First-principles data

Formula  Space group  System  experiment  Method  Remark  Result
orthorhombic BrF3  Cmc21, no. 36  (001)-plane biaxial strain: +0.5%  BrF3 (Cmc21): a = 5.315, b = 7.305, c = 6.624 Å (diffraction, on the paper's own axes)  PBE+D3(BJ)  doubtful  unit-cell edge length a 5.702 Å; unit-cell edge length b 7.968 Å
monoclinic GaAlAs2  Cm, no. 8  (100)-plane biaxial strain: +0.8%  -  PBEsol  -  unit-cell edge length a 14.90 Å; unit-cell edge length b 4.047 Å; unit-cell edge length c 6.995 Å; density 4.397 g cm⁻³; mean nearest-neighbor separation 2.470 Å; minimum distance from Al to its nearest neighbors 2.468 Å
rhombohedral Ba2BiTaO6  R-3, no. 148  +2% strain applied along the [0001] axis  -  PBEsol  -  unit-cell edge length a 6.052 Å; unit-cell edge length c 14.94 Å; density 7.994 g cm⁻³; mean nearest-neighbor separation 2.175 Å; minimum distance from O to its nearest neighbors 1.998 Å; maximum distance from O to its first-shell neighbors 1.998 Å
tetragonal BaCo2SbBi  P4/nmm, no. 129  -  -  PBE  -  unit-cell edge length a 4.659 Å; unit-cell edge length c 10.52 Å
tetragonal Sr2ZrHfO6  I4/m, no. 87  -  -  PBEsol  -  unit-cell edge length a 5.726 Å; unit-cell edge length c 8.297 Å; density 6.605 g cm⁻³; mean nearest-neighbor separation 2.175 Å; minimum distance from O to its nearest neighbors 2.068 Å; maximum distance from O to its first-shell neighbors 2.086 Å
Ge5SSe2Te2  Imm2  -  -  PBEsol  -  unit-cell edge length a 3.972 Å; unit-cell edge length b 5.702 Å; unit-cell edge length c 20.49 Å; density 5.786 g cm⁻³; mean nearest-neighbor separation 2.679 Å
tetragonal LaNiBN  P4/nmm, no. 129  -  a = 3.73, c = 7.64 Å (diffraction)  PBE  -  unit-cell edge length a 3.740 Å; unit-cell edge length c 7.498 Å; density 7.042 g cm⁻³; mean nearest-neighbor separation 1.899 Å; minimum distance from La to its nearest neighbors 2.541 Å; maximum distance from La to its first-shell neighbors 3.066 Å
Mg2GeSiAs4  I-4  at 10 GPa  -  PBEsol  -  unit-cell edge length a 6.185 Å; unit-cell edge length c 8.348 Å; density 4.670 g cm⁻³; mean nearest-neighbor separation 2.348 Å; average of the 4 shortest interatomic distances from the As site 2.428 Å
cubic Sc3InN4  Pm-3m, no. 221  external pressure of 15 GPa  -  LDA  -  unit-cell edge length a 4.390 Å; density 6.000 g cm⁻³; mean nearest-neighbor separation 2.195 Å; minimum distance from N to its nearest neighbors 2.195 Å; maximum distance from N to its first-shell neighbors 2.195 Å; relative change in volume ΔV/V_0 -5.846 %
rhombohedral LuFeCrO4  R3m, no. 160  +1.2% strain applied along the [0001] axis  -  PBE  -  unit-cell edge length a 3.427 Å; unit-cell edge length c 25.48 Å; density 6.666 g cm⁻³; mean nearest-neighbor separation 2.023 Å; minimum distance from O to its nearest neighbors 1.980 Å; maximum distance from O to its first-shell neighbors 2.058 Å
alpha-SnSe  Pnma  -  a = 11.53 Å (low-temperature orthorhombic, Pnma setting, powder XRD, on the paper's own axes), density 6.179 g/cm³ (orthorhombic, 300 K)  rVV10  -  unit-cell edge length a 11.92 Å; unit-cell edge length b 4.258 Å; unit-cell edge length c 4.547 Å; density 5.689 g cm⁻³; mean nearest-neighbor separation 2.813 Å; minimum distance from Sn to its nearest neighbors 2.813 Å
orthorhombic SrNiOTe  Cmcm, no. 63  external pressure of 6 GPa  -  PBEsol  -  unit-cell edge length a 4.277 Å; unit-cell edge length b 18.34 Å; unit-cell edge length c 3.818 Å; density 6.430 g cm⁻³; mean nearest-neighbor separation 2.185 Å; minimum distance from Sr to its nearest neighbors 2.481 Å
rhombohedral Co4GeSi3  R3, no. 146  -  -  PBEsol  -  unit-cell edge length a 6.271 Å; unit-cell edge length c 7.732 Å; density 7.428 g cm⁻³; mean nearest-neighbor separation 2.320 Å; minimum distance from Co to its nearest neighbors 2.309 Å; maximum distance from Co to its first-shell neighbors 2.766 Å
monoclinic Li4Mg  C2/m, no. 12  (001)-plane biaxial strain: +1.5%  -  PBEsol  -  unit-cell edge length a 14.17 Å; unit-cell edge length b 5.005 Å; unit-cell edge length c 2.963 Å; density 0.840 g cm⁻³; mean nearest-neighbor separation 2.888 Å; minimum distance from Li to its nearest neighbors 2.817 Å
Sr2ZnMnAs3  C2/m  -  -  PBE  -  unit-cell edge length a 16.26 Å; unit-cell edge length b 4.223 Å; unit-cell edge length c 12.16 Å; conventional-cell β 124.2 deg
orthorhombic Ni8As6BiSb  Fmm2, no. 42  +3% strain applied along the [001] axis  -  PBE  -  unit-cell edge length a 7.375 Å; unit-cell edge length b 10.15 Å; unit-cell edge length c 13.47 Å; density 8.227 g cm⁻³; mean nearest-neighbor separation 2.464 Å; minimum distance from Sb to its nearest neighbors 2.561 Å
tetragonal Pb2CoZnS4  P4/mmm, no. 123  external pressure of 2 GPa  -  PBEsol  -  unit-cell edge length a 4.389 Å; unit-cell edge length c 9.597 Å; density 5.990 g cm⁻³; mean nearest-neighbor separation 2.346 Å; minimum distance from Zn to its nearest neighbors 2.116 Å; maximum distance from Zn to its first-shell neighbors 2.116 Å
orthorhombic Mn2TlO4  Pnma, no. 62  -  -  PBE+U  -  unit-cell edge length a 9.547 Å; unit-cell edge length b 2.946 Å; unit-cell edge length c 13.58 Å
orthorhombic Pb2SnS2Se  Imm2, no. 44  (001)-plane biaxial strain: +1.5%  -  PBEsol  -  unit-cell edge length a 4.235 Å; unit-cell edge length b 6.014 Å; unit-cell edge length c 12.40 Å; density 7.108 g cm⁻³; mean nearest-neighbor separation 2.923 Å; minimum distance from S to its nearest neighbors 2.881 Å
ZrVW  Imma  -  -  PBE  -  unit-cell edge length a 5.302 Å; unit-cell edge length b 5.325 Å; unit-cell edge length c 7.482 Å; density 10.25 g cm⁻³; mean nearest-neighbor separation 2.802 Å; minimum distance from V to its nearest neighbors 2.651 Å
orthorhombic HfZrNb2Si4  Pmmm, no. 47  -  -  PBEsol  -  unit-cell edge length a 3.693 Å; unit-cell edge length b 4.656 Å; unit-cell edge length c 7.589 Å; density 7.227 g cm⁻³; mean nearest-neighbor separation 2.625 Å; minimum distance from Si to its nearest neighbors 2.602 Å
trigonal Ga2AlN3  P3m1, no. 156  -1% strain applied along the [11-20] axis  -  PBEsol  -  unit-cell edge length a 3.158 Å; unit-cell edge length c 15.39 Å; density 5.242 g cm⁻³; mean nearest-neighbor separation 1.916 Å; minimum distance from Al to its nearest neighbors 1.896 Å; maximum distance from Al to its first-shell neighbors 1.913 Å
In4As3P  P-43m  -  -  PBE  -  unit-cell edge length a 6.118 Å; density 5.186 g cm⁻³; mean nearest-neighbor separation 2.626 Å; minimum distance from In to its nearest neighbors 2.603 Å; maximum distance from In to its first-shell neighbors 2.665 Å
SnMoTeO8  P3m1  -  -  PBE+D3(BJ)  -  unit-cell edge length a 5.795 Å; unit-cell edge length c 6.197 Å; density 4.332 g cm⁻³; mean nearest-neighbor separation 1.813 Å